{"formula": "MgZn3O4", "sg": "Cm", "xc": "HSE06@PBE", "theoretical bandgap energy [eV]": 3.13, "experiment": "MgZn3O4 (alloy, P63mc): band gap 3.83 eV (film, optical absorption)"}
{"formula": "monoclinic Ga3NPAs", "sg": "Cm", "xc": "PET-MAD-S 1.6 (machine-learned potential)", "modulus of rigidity (Hill average) [GPa]": 58.57, "Hill Young's modulus E_H [GPa]": 145.8}
{"formula": "hexagonal Ni6Ge2Si", "sg": "P-6", "xc": "PET-OMat-S (machine-learned potential)", "minimum optical phonon frequency ω_min at the Γ point (imaginary modes negative) [cm-1]": 89.03}
{"formula": "monoclinic ordered RuGe0.5Si0.5", "sg": "P2_1", "case": "uniaxially strained by -1.5% along [010]", "xc": "GGA-PBE", "longest Ge–X distance (X = first-shell neighbor) [Å]": 3.051, "average transverse strain [%]": 0.553}
{"formula": "trigonal NaLi2F3", "sg": "P-3m1", "xc": "GGA-PBEsol", "volume per atom [A^3/atom]": 9.5}
{"formula": "HfZrO4", "sg": "Pc", "case": "at 16 GPa", "xc": "rVV10", "theoretical minimum direct band gap [eV]": 4.434}
{"formula": "Ge3Si3N8", "sg": "Cc", "case": "at 5 GPa", "xc": "GGA-PBE", "remark": "doubtful", "directionally averaged hole effective mass (harmonic mean) [m_e]": 1.398}
{"formula": "tetragonal Tl2FBr", "sg": "P4/mmm", "xc": "GGA-PBEsol", "volume per atom [A^3/atom]": 30.1}
{"formula": "Fe3Ag3Sb2", "sg": "P4mm", "xc": "GGA-PBEsol", "enthalpy of formation [eV per atom]": 0.15}
{"formula": "1T-tin diselenide", "sg": "P-3m1", "xc": "PBE+D3(BJ)", "modulus of rigidity (Hill average) [GPa]": 20.02, "Hill Young's modulus E_H [GPa]": 50.42, "C11 [GPa]": 104.0, "C12 [GPa]": 28.51, "C13 [GPa]": 18.07}
{"formula": "monoclinic ordered Sn0.5Ge0.5Te", "sg": "Cm", "case": "+3.6% shear deformation between [001] and [010]", "xc": "GGA-PBEsol", "⟨d_NN⟩ [Å]": 2.918, "d_min(Sn–first shell) [Å]": 3.028}
{"formula": "monoclinic In4Al2P3As3", "sg": "Cm", "xc": "GGA-PBEsol", "enthalpy of formation [eV per atom]": -0.29}